{"compound": "Sr2NiMoO6", "space_group": "I4/m", "system": "+3% uniaxial strain along [100]", "lab value": "unstrained Sr2NiMoO6 (I4/m): ordered moment = 1.88 μB (for Ni, 20 K, neutron powder diffraction)", "method": "DFT-PBEsol", "largest spin moment on one atom [μB]": 1.547}
{"compound": "Ga4P3Sb", "space_group": "No. 38", "method": "DFT-PBE", "volume [Å³ per atom]": 23.0}
{"compound": "Zn2CdHgSe4", "space_group": "No. 111", "method": "DFT-PBE", "energy of formation [eV per atom]": -0.54}
{"compound": "Ga3Al2As2Sb3", "space_group": "Imm2", "method": "PET-MAD-S 1.6+D3(BJ) (machine-learned potential)", "energy of formation [eV per atom]": -0.30}